Computed values

Pt1 S4 Ti1 (space group P2/m) / PBE+D3(BJ) / V/N 18.2 Å³ per atom
Mo1 Se4 Zr1 (space group P-6m2) / rev-vdW-DF2 / V/N 22.7 Å³ per atom
C7 Ge5 (space group Pmm2) / GGA-PBEsol / V/N 11.0 Å³ per atom
Ge1 Hf1 O8 Sn2 (space group Cmm2) / LDA / V/N 11.3 Å³ per atom
ordered Hf$_{0.5}$Zr$_{0.5}$O$_2$ (space group P-4m2), (001) in-plane biaxial strain of +1.5% / PET-OMat-S (machine-learned potential) / V/N 11.7 Å³ per atom
Ag1 B2 Li1 Si2 (space group P-3m1) / PET-OMat-S (machine-learned potential) / V/N 13.7 Å³ per atom
Nb1 O4 Sb1 (space group Cmmm) / GGA-PBEsol / V/N 13.2 Å³ per atom; vs observed: Nb1 O4 Sb1 (Pna21): volume 13.47 Å³/atom (diffraction)
Ga2 Ge1 O7 Si1 (space group Cm) / MACE-MPA-0+D3(BJ) (machine-learned potential) / V/N 11.0 Å³ per atom